First-principles data

Q: What does MS0 give for cubic Laves phase Co2Ta?
A: The V/N is 13 Å^3/atom.
In the lab, Co2Ta (Fd-3m) shows a volume of 12.59 Å³/atom (diffraction).

Q: What does LDA give for Al2ZnCu3 (P4/mmm, #123)?
A: The V/N is 12 Å^3/atom.

Q: What does mBEEF give for Bi3Ga4Sb (P-43m, #215)?
A: The V/N is 31 Å^3/atom.

Q: What does HSE06 give for CrB-type NbB ((010) biaxial strain, ε = +4.5%)?
A: The V/N is 12 Å^3/atom.
When unstrained NbB (Cmcm) is measured, the volume is 11.39 Å³/atom (diffraction).

Task: estimate the PET-OMAD-S (machine-learned potential) result for SrZnIn (C2/m).
Answer: V/N 26 Å^3/atom

Q: What does r2SCAN give for WLi3O3F3 (R3, #146)?
A: The V/N is 10 Å^3/atom.

Q: What does MACE-MPA-0 (machine-learned potential) give for FeCsF6 (R-3m, #166) (remark: doubtful: it relaxed to a cell whose proportions differ from the given one's by over 8%)?
A: The V/N is 20 Å^3/atom.

Q: What does r²SCAN+rVV10 give for ZnSnTe2 (R3m, #160) (at 1 gigapascals)?
A: The V/N is 31 Å^3/atom.

Q: What does r2SCAN give for PbIn2Cl6 (R3, #146)?
A: The V/N is 29 Å^3/atom.

Q: What does LDA give for ordered Ti0.25Zr0.75S0.25Se1.75 (P3m1, #156)?
A: The V/N is 22 Å^3/atom.

Q: What does r2SCAN give for ordered Ga0.75Al0.25P0.5Sb0.5 (P3m1, #156) (+1% strain applied along the [11-20] axis)?
A: The V/N is 25 Å^3/atom.

Task: estimate the PBEsol result for ZnSiN2 (P3m1, #156) (-0.75% strain applied along the [11-20] axis).
Answer: V/N 10 Å^3/atom

Q: What does HSE06 give for Al3GaN3P (Cm, #8) ((010) biaxial strain, ε = -3%)?
A: The V/N is 12 Å^3/atom.

Q: What does r²SCAN+D4 give for MgCd3SeSTe2 (Pm)?
A: The V/N is 30 Å^3/atom.

Task: estimate the PBEsol result for ordered Si0.125Ge0.875 (I-42m, #121).
Answer: V/N 22 Å^3/atom

Task: estimate the HSE06 result for SnAg2BaS4 (I222, #23).
Answer: V/N 26 Å^3/atom
As measured, it has a volume of 24.78 Å³/atom (diffraction).